| crystal | symmetry | system | theory | remark | result | lab value |
|---|---|---|---|---|---|---|
| PbTaCSn | P3m1 | - | GGA-PBE | doubtful | unit cell dimension c 8.888 Å | - |
| Ge2Sb2Te5 | Cm | uniaxial strain ∥ [010]: +2.4% | GGA-PBEsol | - | volume per atom 31 Å³/atom | - |
| GeMoCSn | P3m1 | - | SevenNet-l3i5 (machine-learned potential) | - | elastic tensor component C11 115.9 GPa; elastic tensor component C12 78.53 GPa; elastic tensor component C13 68.68 GPa; elastic tensor component C33 152.4 GPa; elastic tensor component C44 -0.76 GPa | - |
| Cd4SiS6 | Cc | +3% shear strain between [010] and [001] | PBE+D4 | - | m_e* 0.19 m_e | - |
| Ga2AlN3 | P3m1 | -1.6% biaxial strain in the (10-10) plane | GGA-PBEsol | - | elastic strain energy 7.206 meV/atom; direction-averaged in-plane stress σ_ip (positive for tension) -6.479 GPa | - |
| chromium molybdenum sulfide (CrMoS6) | P4/mmm | P = 4 GPa | GGA-PBEsol | - | spin polarization ratio near the Fermi energy 21.81 %; maximum atom-resolved spin moment 0.669 μ_B | - |
| orthorhombic ZnGeN2 | - | - | GGA-PBE | - | a 5.511 Å; lattice parameter b 6.496 Å; unit cell dimension c 5.249 Å; ρ 5.869 g cm⁻³; average nearest-neighbour interatomic distance 1.919 Å; shortest N–neighbor distance in the first coordination shell 1.873 Å | a = 5.467, b = 6.446, c = 5.191 Å (powder XRD, on the paper's own axes) |
| Ta-Mo compound Ta3Mo5 | Pmmm | -1.5% biaxial strain parallel to (010) | GGA-PBEsol | - | electronic DOS in a window of about ±0.2 eV centered on the Fermi energy 0.522 states/eV per atom; elastic strain energy 9.191 meV/atom; direction-averaged in-plane stress σ_ip (positive for tension) -6.152 GPa | - |
| Zn3Cd2S4Se | R3m | -3.6% (0001) biaxial strain, out-of-plane dimension fixed | GGA-PBE | - | m_e* 0.13 m_e | - |
| rock-salt LaAs | Fm-3m | - | r²SCAN | doubtful | electronic DOS in a window of about ±0.2 eV centered on the Fermi energy 0.048 states/eV per atom | - |
| PbVCSn | P3m1 | - | GGA-PBE | doubtful | average first-shell bond length around the V site 1.917 Å | - |
| indium gallium nitride (InGaN2) | P3m1 | - | MACE-MPA-0 (machine-learned potential) | - | volume per atom 14 Å³/atom | - |
| Ag-Au-Cd-Bi compound AgAuCd2Bi2 | R3m | +0.5% biaxial strain parallel to (0001) | SevenNet-l3i5 (machine-learned potential) | - | volume per atom 26 Å³/atom | - |
| W2SSe3 | P3m1 | +1% axial strain along [1-100] at fixed cross-section | HSE06@PBE | - | calculated E_gap 1.2 eV | - |
| tungsten vanadium oxide (WVO4) | Cmmm | AFM, alternating (110) planes | r²SCAN | - | electronic DOS in a window of about ±0.4 eV centered on the Fermi energy 0.333 states/eV per atom; maximum atom-resolved spin moment 1.446 μ_B | - |
| silver chromium sulfide (AgCrS2) | R3m | +1% biaxial strain parallel to (0001) | PET-OMat-S (machine-learned potential) | - | volume per atom 19 Å³/atom | unstrained AgCrS2 (R3m): volume = 18.11 Å³/atom (diffraction) |
| CoNiAl2 | P4/mmm | -3.6% biaxial strain in the (110) plane, other dimensions held | GGA-PBEsol | - | magnetization M 0.0 μB/atom | - |
| tungsten sulfide (WS3) | Pm-3m | - | GFN1-xTB (tight binding) | - | electronic DOS in a window of about ±0.2 eV centered on the Fermi energy 0.405 states/eV per atom; avg. Fermi velocity v_F 2.755 10⁵ m/s; structural energy difference relative to the P6/mmm form -2.45 meV/atom | - |
| Ga4InBN6 | P3m1 | - | GGA-PBEsol | - | formation energy per atom -0.4 eV/atom | - |
| GaIn3Se3S | P3m1 | P = 4 GPa | PBEsol+D3 | - | volume per atom 24 Å³/atom | - |
| L10 MnGa | P4/mmm | +0.5% biaxial strain in the (001) plane | GGA-PBEsol | - | strain along the (001) plane normal -0.583 % | - |
| cadmium aluminum gallium sulfide (CdAlGaS4) | P2 | uniaxial strain ∥ [100]: +1% | SevenNet-0 (machine-learned potential) | - | volume per atom 24 Å³/atom | - |
| NbSeTe | R3m | - | PBE+D3(BJ) | - | formation energy per atom -0.6 eV/atom | - |
| Ga2InP2Sb | Imm2 | - | GGA-PBE | - | formation energy per atom -0.2 eV/atom | - |